Simulation summary

Crystal & Space group & Case & Theory & Remark & Result & lab value \\
\hline
AlAu2AsSe4 & I-4 & - & DFT-PBEsol & - & directionally averaged hole effective mass (harmonic mean) 0.437 m₀ & - \\
Ag5TiMg4 & P4/mmm & - & PET-OMat-S (machine-learned potential) & doubtful: it relaxed to a cell whose proportions differ from the given one's by over 8%; without LO-TO splitting & ω_max(Γ) 227 cm-1 & - \\
C6Cl4S4 & P21/c & +1.2% uniaxial strain along [001] & DD-r2SCANH & - & calculated minimum vertical band gap 3.214 eV & - \\
KTaO2 & P63/mmc & - & MACE-MPA-0 (machine-learned potential) & - & GH 78.62 GPa; polycrystalline Young's modulus (Hill) 198.2 GPa; stiffness matrix element C11 293.1 GPa; stiffness matrix element C12 127.0 GPa; stiffness matrix element C13 47.93 GPa; stiffness matrix element C33 236.5 GPa & - \\
Fe5BGe2 & I4/mcm & +3% biaxial strain in the (100) plane, other dimensions held & DFT-PBEsol & - & mean NN distance 2.246 angstrom; shortest Fe–neighbor distance in the first coordination shell 2.176 angstrom; largest Fe–ligand distance in the first coordination shell 2.404 angstrom & - \\
Ta3NbFe4Co4Ga4 & P-43m & -1.5% biaxial strain in the (111) plane & PBEsol+DMFT & - & largest local d moment surviving at long times in the paramagnet 0.552 μB; maximum instantaneous local moment of a d shell 1.733 μB; quasiparticle mass enhancement 1.790 & - \\
In2Al3AsSb4 & Cm & on the lattice of Ga2Al3AsSb4 & TPSSh & - & calculated band gap Eg 1.49 eV & - \\
Sn2In2Au5 & P-3m1 & at 0.5 GPa & DFT-PBEsol & doubtful & electronic density of states near the Fermi level (within about 0.2 eV) 0.333 states/eV per atom & - \\
NiUSr2O6 & Fm-3m & - & DFT-PBEsol & - & max. atomic spin moment ms 1.429 μB & - \\
NiIrMnTi & P42/mmc & on the lattice of TiMnIrRu & HSE03 & - & net magnetization 1.50 Bohr magnetons per atom & - \\
Sn2MgLu & P4/nmm & - & optB88-vdW & doubtful: it includes the strain energy of another functional's geometry & heat of formation -0.40 eV per atom & - \\
Cr3Ti4C2N5 & R3m & - & PBEsol+DMFT & - & largest local d moment surviving at long times in the paramagnet 2.531 μB; maximum instantaneous local moment of a d shell 2.835 μB & - \\
CrB-type NbB & Cmcm & +2.25% biaxial strain in the (001) plane & DFT-r2SCAN & - & lattice parameter a 3.371 angstrom; cell length b 8.940 angstrom; cell length c 3.130 angstrom; crystal density 7.305 g cm⁻³; mean NN distance 2.146 angstrom; shortest B–neighbor distance in the first coordination shell 1.860 angstrom & NbB (Cmcm): a = 3.297, b = 8.722, c = 3.165 Å (on the paper's own axes); unstrained NbB (Cmcm): density 7.561 g/cm³ (X-ray density) \\
Mn3PbGe2 & P6/mmm & - & DFT-HSE06 & doubtful: it includes the strain energy of another functional's geometry & heat of formation 0.34 eV per atom & - \\
Ti3GaC & Pm-3m & - & DFT-PBEsol & - & volume per atom 14.0 Å³ per atom & - \\
V2ZnO4 & I41/amd & +2% biaxial strain in the (001) plane & DFT-PBEsol & - & electronic density of states near the Fermi level (within about 0.4 eV) 0.668 states/eV per atom; max. atomic spin moment ms 1.528 μB; E_strain 6.026 meV atom⁻¹; avg. in-plane stress (+ = tension) 4.766 GPa & unstrained V2ZnO4 (I41/amd): ordered moment 0.65 μB (for V, 1.8 K, neutron powder diffraction) \\